DFT results

According to PET-OMAD-S (machine-learned potential), BaSi₂ [No. 12] has an energy relative to the P-3m1 structure of 38.87 meV/atom.
According to SevenNet-0 (machine-learned potential), AgCu₃Al₂ [No. 65] has a shear modulus (Hill average) of 28.42 GPa, a Young's modulus (Hill average) of 79.33 GPa, a Poisson's ratio (Hill average) of 0.396, a longitudinal speed of sound in a polycrystal of 4.820 km/s, a transverse speed of sound in a polycrystal of 2.003 km/s and an elastic Debye temperature of 281.5 K.
At the r2SCAN+SOC level, HfRhPtZn [No. 119] shows a theoretical band gap of 0.00 eV.
At the HSE06 level, LaNi₄Ga [No. 65] shows a lowest optical phonon at the zone centre (negative if imaginary) of 92.25 cm⁻¹.
According to TASK, TiMoNbIr [No. 216] has a theoretical band gap of 0.00 eV.
At the r2SCAN-L level, DySBr [No. 59] (remark: doubtful: it includes the strain energy of another functional's geometry) shows a formation energy of -2.18 eV/atom.
At the r2SCAN level, K2LiAlH6 [Fm-3m] (at 1.5 GPa) shows a volume of 11.3 Å³/atom.
According to LDA, PdSe2 [P21/c] (remark: doubtful: it relaxed to a cell whose proportions differ from the given one's by over 8%) has a lowest optical phonon at the zone centre (negative if imaginary) of 57.10 cm⁻¹.
When ZrS (P4/nmm) is measured, the volume is 19.88 Å³/atom (diffraction). According to mBEEF, ZrS [No. 129] has a volume of 18.1 Å³/atom.
According to r2SCAN, YRu2GeSi [I4mm] (+2% biaxial strain in the (001) plane) has a volume of 17.5 Å³/atom.
Experimentally, unstrained V2O5 (orthorhombic layered (Pmmn)) has an optical gap of 2.38 eV (optical reflectance). According to DD-r2SCANH, β-V₂O₅ (+2.4% (001) biaxial strain) has a theoretical band gap of 3.08 eV.
According to PBEsol, YZn₃Co₂ [No. 65] has a lowest optical phonon at the zone centre (negative if imaginary) of 15.61 cm⁻¹.